Calculated properties

CaLaNi₂Pb₂ (P3̄m1)
functional: HISS
computed band gap Eg: 0.0 eV

NiPt₆In (P4/mmm), +2% biaxial strain in the (100) plane
functional: DFT-PBEsol
computed band gap Eg: 0.0 eV

ordered Sn₀.₅Si₀.₅Pb₆ (R3m)
functional: DFT-PBEsol
computed band gap Eg: 0.0 eV

ordered Zr₀.₇₅Ti₀.₂₅O₂ (P4̄3m), at 2.5 GPa
functional: DFT-HSE06
computed band gap Eg: 5.2 eV

MgZn₂Te₃ (Cc)
functional: LMBJ
computed band gap Eg: 2.6 eV

SrVF₆ (R3̄m), spins alternating (10-10) planes
functional: DFT-r2SCAN
computed band gap Eg: 0.8 eV

Mn₂FeCo (Imm2)
functional: HSE03
computed band gap Eg: 0.0 eV

CaCo₂Pb₂ (I4/mmm)
functional: HISS+SOC
computed band gap Eg: 0.0 eV

TiMo2TaTe8 (P-6m2)
functional: vdW-DF3-opt1
computed band gap Eg: 0.0 eV

AgCdAlTe₃ (Cm), +1.6% biaxial strain in the (001) plane, other dimensions held
functional: GW (G0W0 from HSE06)
computed band gap Eg: 1.5 eV

NpRh₂Si₂ (I4/mmm)
functional: HSE12
computed band gap Eg: 0.0 eV

Na₂LiNiH₆ (Fm3̄m), at 6 GPa
functional: DFT (LDA)
computed band gap Eg: 0.0 eV

Cr2Ru5Rh5 (P-4m2)
functional: DFT-PBEsol
computed band gap Eg: 0.0 eV

L12 TiRh₃
functional: HSE12s
computed band gap Eg: 0.0 eV
experiment: band gap 0 eV (a metal, no gap)

SrAgAl₃Ga₃ (P4mm), -1.5% biaxial strain in the (100) plane
functional: SCAN
computed band gap Eg: 0.0 eV

MgZrZn (P4/nmm)
functional: rSCAN
computed band gap Eg: 0.0 eV

VSnO₄ (Pmc2₁)
functional: DFT-r2SCAN
computed band gap Eg: 0.6 eV

AuCuS (Cmcm)
functional: DFT-HSE06
computed band gap Eg: 0.7 eV

ScCuF₆ (R3̄m)
functional: DFT-PBEsol
computed band gap Eg: 0.2 eV

InAt (Fm-3m)
functional: DFT-HSE06
computed band gap Eg: 1.3 eV

SrCaAu₂Pb₂ (P3̄m1), on the lattice of SrCaAu2Sn2
functional: OFR2
computed band gap Eg: 0.0 eV

NbSnS4 (P2/m), on the lattice of NbPtS4
functional: r²SCAN+D3(BJ)
computed band gap Eg: 0.0 eV

In₄Ga₃P₅As₂ (R3m), on the lattice of In4Ga3P5Sb2
functional: DFT-PBEsol
computed band gap Eg: 0.0 eV

Ga₂SbBi (P4̄m2)
functional: DFT-PBEsol
computed band gap Eg: 0.0 eV

Co5Ga4Al (P4/mmm)
functional: DFT-r2SCAN
computed band gap Eg: 0.0 eV

BaNb₂O₆ (Pmma), -0.8% biaxial strain in the (010) plane
functional: TPSSh
computed band gap Eg: 2.8 eV
experiment: unstrained BaNb2O6 (C2221): band gap 3.77 eV (powder, diffuse reflectance)

beta-USi₂, +3% biaxial strain in the (10-10) plane
functional: WC
computed band gap Eg: 0.0 eV

La₂Pd₄Al₃Si (P4̄m2), on the lattice of La2Pd4Ga3Si
functional: optB86b-vdW
computed band gap Eg: 0.0 eV

C4H5BrN2O (P-1)
functional: HSE12+SOC
computed band gap Eg: 5.5 eV

Ta₂Nb₇ (C2/m), at 2 GPa
functional: HSE12s
computed band gap Eg: 0.0 eV

C₁₀H₂₂Cl₄Se₂Sn (C2/c), at 2 GPa
functional: r²SCANh
computed band gap Eg: 4.0 eV

LaRuIrAsP (C222₁)
functional: DFT-HSE06
computed band gap Eg: 0.0 eV